Computed values

Compound  Symmetry  System  Method  Remark  Result  measured
BaPtO3 (barium platinum oxide)  Cmcm, orthorhombic  -  HSE  -  calculated minimum vertical band gap 2.434 eV  -
PtSbTe  Pmn21, orthorhombic  -  r²SCAN  -  frequency of the lowest Γ-point optical mode (negative values denote imaginary frequencies) 63.37 cm⁻¹  -
Hf2RuCu  P4/mmm  -  GGA-PBEsol  -  ΔHf -0.42 eV atom⁻¹  -
FeSi-type MnSi  -  +2.25% (001) biaxial strain, out-of-plane dimension fixed  r²SCAN  without LO-TO splitting  highest phonon wavenumber at q = 0 (without LO–TO splitting) 417 cm⁻¹  unstrained MnSi (P213): highest zone-centre phonon = 452 cm⁻¹ (single crystal, 17 K, Raman scattering)
Nb3In  P63/mmc  -  AM05  -  average DOS within approximately ±0.2 eV of the Fermi level 1.321 states/eV per atom  -
Al4InP2Sb3  Cm, monoclinic  -  DFT-LDA  -  mh* (harmonic average over directions) 0.329 m_0  -
intermetallic AuLi  P213, cubic  lattice fixed to that of AuZn  r²SCAN+SOC  -  average DOS within approximately ±0.2 eV of the Fermi level 0.235 states/eV per atom  -
ZrMoS4 (zirconium molybdenum sulfide)  Cm, monoclinic  -  r²SCAN  doubtful: it includes the strain energy of another functional's geometry  ΔHf -1.17 eV atom⁻¹  -
BiSb3O2Se4  Cm, monoclinic  -  GGA-PBEsol  doubtful  mean electronic dielectric constant ε∞ 18.98; long-wavelength index of refraction (isotropic average) 4.357  -
NaRb5O2Te  P4/mmm, tetragonal  -  GGA-PBEsol  -  compression modulus 19 GPa  -
Hf2TiN3  I4/mmm  -  OFR2  -  calculated VBM–CBM gap 0.00 eV  -
trigonal BaSi2  P-3m1  -  r²SCAN  -  average DOS within approximately ±0.4 eV of the Fermi level 0.281 states/eV per atom; polycrystalline shear modulus in the Voigt-Reuss-Hill approximation 42.25 GPa; polycrystalline Young's modulus (Hill) 100.9 GPa; second-order elastic constant C11 123.9 GPa; second-order elastic constant C12 32.18 GPa; second-order elastic constant C13 26.85 GPa  -
ordered InAs0.8Sb0.2  R3m, rhombohedral  -  GFN1-xTB (tight binding)  -  cell volume per atom 29.4 Å³ per atom  -
Al3Ti6C2N  Cm, monoclinic  (010) plane strained biaxially by +2.4%  MACE-MPA-0 (machine-learned potential)  -  cell volume per atom 14.1 Å³ per atom  -
intermetallic LiLuPdSn  F-43m, cubic  -  MACE-MPA-0 (machine-learned potential)  -  polycrystalline shear modulus in the Voigt-Reuss-Hill approximation 44.62 GPa; polycrystalline Young's modulus (Hill) 115.8 GPa; second-order elastic constant C11 124.5 GPa; second-order elastic constant C12 80.37 GPa; second-order elastic constant C44 71.20 GPa; Poisson's ratio (Voigt–Reuss–Hill average) 0.297  -
vacancy-ordered double perovskite PtCs2Br6  Fm-3m, cubic  -  DFT-LDA  -  calculated VBM–CBM gap 0.97 eV  optical gap = 1.88 eV (powder)